DFT results

With PET-MAD-S 1.6 (machine-learned potential), we obtain for Cs2SrPbF6 in Fm-3m a volume of 22.1 Å^3/atom.
With DFT (PBEsol), we obtain for S substituting for P (site 2 of 3) in TaNbMo4P6 in Cm (1 in 12) an electronic DOS in a window of about ±0.4 eV centered on the Fermi energy of 0.443 states/eV per atom.
Calculations on CsK₃Ag₂SbBi in Pm with DFT (PBE) yield an average electron effective mass of 0.21 m_0.
With DFT (PBE), we obtain for the (010) surface of TiSi in Cmmm (12.3 Å film) (remark: doubtful: it includes the strain energy of another functional's geometry) a γ_surf of 1.11 J/m^2.
With DFT-LDA, we obtain for the (110) surface of PbGe in F4̄3m (13.6 Å film) a work function Φ of 4.39 eV.
Calculations on the (101̄0) surface of KTlCl₂ in P3̄m1 (15.0 Å film) with DFT-LDA yield an ionization potential of 6.33 eV.
Calculations on rock-salt TiC in Fm-3m with DFT (PBEsol) yield a volume of 9.9 Å^3/atom. In experiments on it, the volume is 10.13 Å³/atom (diffraction).
Calculations on a neutral P-on-In antisite (next to 1 N) in In2NP in R3m (28-atom cell) with DFT-LDA (remark: doubtful: the average over energy may be far from the value at the Fermi level itself, and can even change the other way) yield an electronic DOS in a window of about ±0.4 eV centered on the Fermi energy of 0.125 states/eV per atom.